r2SCAN with spin–orbit coupling gives electrons in triclinic Ba(PF6)F [P-1, No. 2] a Seebeck coefficient at 300 K (doping 1e+18 per cm³) of -433 μV/K, a Seebeck coefficient at 300 K (doping 1e+19 per cm³) of -240 μV/K and a Seebeck coefficient at 300 K (doping 1e+20 per cm³) of -84 μV/K.
r2SCAN with spin–orbit coupling predicts that electrons in Sr2Sc2O5 [P4/mmm] has a highest power factor over relaxation time (300 K) of 3.6 ×10¹⁰ W/(m K² s), a highest power factor over relaxation time (600 K) of 9.8 ×10¹⁰ W/(m K² s) and a highest power factor over relaxation time (900 K) of 17 ×10¹⁰ W/(m K² s).
r2SCAN+rVV10 predicts that monoclinic Se2S [C2, No. 5] (at 600 K) has a lattice thermal conductivity (a) of 0.47 W/(m K), a lattice thermal conductivity (b) of 0.38 W/(m K) and a lattice thermal conductivity (c) of 1.9 W/(m K).
r2SCAN with spin–orbit coupling predicts that electrons in FeGeS [P21/c] (remark: The undoped crystal's own electrons and holes change the coefficient by 10 μV/K or more up to 10¹⁹ per cm³ at 600 K and up to 10²⁰ at 900 K, and the second set's often at heavier doping and lower temperature too. Those values hang on the gap, and on giving electrons and holes the same relaxation time. r2SCAN usually makes a gap too narrow) has a Seebeck coefficient at 900 K (doping 1e+18 per cm³) of -154 μV/K, a Seebeck coefficient at 900 K (doping 1e+19 per cm³) of -178 μV/K, a Seebeck coefficient at 900 K (doping 1e+20 per cm³) of -286 μV/K and a Seebeck coefficient at 900 K (doping 1e+21 per cm³) of -184 μV/K.
r2SCAN+rVV10 predicts that MgAl2Te4 [I-42m] (at 300 K) has a median speed (heat carriers along the worst direction) of 1.4 km/s and a median lifetime (heat carriers along the worst direction) of 46 ps.
r²SCAN gives monoclinic BaHf2O5 [C2/m, No. 12] a strongest Raman line of 260 cm-1, a strongest Raman line percent of area of 10, a strongest Raman line efficiency of 44 ×10⁻⁹ per cm per sr, a total Raman efficiency of 440 ×10⁻⁹ per cm per sr and a mean electronic permittivity of 3.96.
r2SCAN with spin–orbit coupling gives holes in cubic pyrochlore yttrium pyrogermanate a highest power factor over relaxation time (300 K) of 35 ×10¹⁰ W/(m K² s), a highest power factor over relaxation time (600 K) of 49 ×10¹⁰ W/(m K² s) and a highest power factor over relaxation time (900 K) of 50 ×10¹⁰ W/(m K² s).
r²SCAN predicts that InGa3N4 [P-43m] has a rms displacement along one axis at 0 K (In) of 0.032 Å, a rms displacement along one axis at 0 K (Ga) of 0.036 Å and a rms displacement along one axis at 0 K (N) of 0.049 Å.
r²SCAN gives tetragonal AgCuPdF6 [P4_2nm, No. 102] (remark: without LO-TO splitting) a highest zone-center phonon frequency of 438 cm-1.
r2SCAN+rVV10 predicts that orthorhombic aluminum thiophosphate [I222, No. 23] has a volume of 24.4 Å³/atom. Experiment gives AlPS4 (P222) a volume of 23.99 Å³/atom (diffraction).
r2SCAN with spin–orbit coupling gives cubic Cd3BeSe4 [P-43m, No. 215] a undoped conductivity over relaxation time (900 K) of 0.00050 ×10¹⁸ per Ω m s.
r2SCAN+rVV10 predicts that orthorhombic Ba4GeSiS8 [Pmc2_1, No. 26] (remark: without LO-TO splitting) has a highest zone-center phonon frequency of 548 cm-1.